Simulation summary

orthorhombic LuYKF7 (Amm2, no. 38); AM05; computed band-gap energy 6.31 eV
ThCr2Si2-type Rh2BaAs2 (I4/mmm, no. 139); HISS; computed band-gap energy 0.00 eV
hexagonal BaRbAs (P63/mmc, no. 194); GW (G0W0 from HSE06); computed band-gap energy 1.50 eV
NbTiCN (P-6m2), on the lattice of NbMoCN; PBEsol; computed band-gap energy 0.00 eV
Na2InAsI6 (R3); DD-PBE0; computed band-gap energy 1.77 eV
CoPdO2 delafossite; LAK; computed band-gap energy 0.00 eV; vs experiment: band gap 0 eV (a metal, no gap)
rhombohedral Al4CuSi (R-3m, no. 166); HSE03; computed band-gap energy 0.00 eV
rhombohedral Ga7PAs4Sb2 (R3m, no. 160); PBEsol; computed band-gap energy 0.00 eV
ramsdellite TiO2 (Pnma), at 10 GPa; HISS; computed band-gap energy 5.07 eV; vs experiment: TiO2 (TiO2(B)): band gap 3.0 eV (n-type)
CsZn2 (Imma), on the lattice of CsHg2; PBEsol; computed band-gap energy 0.00 eV
tetragonal PbAg2BeTe4 (I-42m, no. 121); HSE06; computed band-gap energy 0.00 eV
monoclinic NaK3N4Cl2 (Cm, no. 8); HSEsol; computed band-gap energy 0.00 eV
orthorhombic Al4Pt2MoTa (Pmmm, no. 47); vdW-DF2; computed band-gap energy 0.00 eV
tetragonal InCuMg2S4 (I-42m, no. 121); r2SCAN-L; computed band-gap energy 1.36 eV
InGaAlSb3 (Cc); r2SCAN+D4; computed band-gap energy 0.73 eV
HP3-silicon disulfide; HSE06; computed band-gap energy 4.21 eV
SrBi2O4 (C2/m), -1.5% biaxial strain in the (100) plane; HSE06+D3(BJ); computed band-gap energy 3.73 eV
monoclinic Sn2AgYS4 (P2/m, no. 10); HSE06; computed band-gap energy 1.11 eV
wolframite-type scandium niobate (P2/c, no. 13), uniaxial strain ∥ [001]: +2%, transverse dimensions constant; HSE06; computed band-gap energy 5.07 eV; vs experiment: unstrained ScNbO4 (monoclinic wolframite-type, P2/c): band gap 4.8 eV (powder, UV-vis diffuse reflectance)
orthorhombic AlInO3 (Cmc21, no. 36); HSE06+D3(BJ); computed band-gap energy 4.21 eV
monoclinic Ge3P2As (C2/m, no. 12); HSE06; computed band-gap energy 0.00 eV
Sc3HfZr2Ni6 (C2/m), +2% biaxial strain in the (001) plane, other dimensions held; HSE06; computed band-gap energy 0.00 eV
monoclinic Ga6P3Sb2As (Cm, no. 8); HSE06; computed band-gap energy 1.00 eV
orthorhombic yttria (Y2O3) (Pbcn, no. 60); DD-r2SCANH; computed band-gap energy 7.13 eV; vs experiment: Y2O3 (cubic, Ia-3): band gap 5.6 eV
orthorhombic Ca2PF (Pmmn, no. 59), (001) plane strained biaxially by +2%; GW (G0W0 from HSE06); computed band-gap energy 2.75 eV
zinc blende gallium nitride (F-43m, no. 216), -3% biaxial strain in (110), no Poisson relaxation; HSE06; computed band-gap energy 3.35 eV; vs experiment: unstrained GaN (zincblende, F-43m): band gap 3.3 eV (0 K)
wurtzite beryllium selenide, +1.5% [1-100]/[11-20] shear strain; evGW0@r2SCAN; computed band-gap energy 4.49 eV; vs experiment: unstrained BeSe (adamantine, F-43m): band gap 4.3 eV (300 K)
triclinic LiY3La2S8 (P1, no. 1); DD-r2SCANH; computed band-gap energy 3.15 eV
Mg2SSe (P-4m2); HSE06; computed band-gap energy 3.86 eV
cubic Al3Cu (Pm-3m, no. 221); PBEsol; computed band-gap energy 0.00 eV
H3SBr (R3m), -3% uniaxial strain along [1-100]; HSE06+D3; computed band-gap energy 5.66 eV
trigonal Zr3S4Se2 (P3m1, no. 156); GW (G0W0 from HSE06); computed band-gap energy 1.64 eV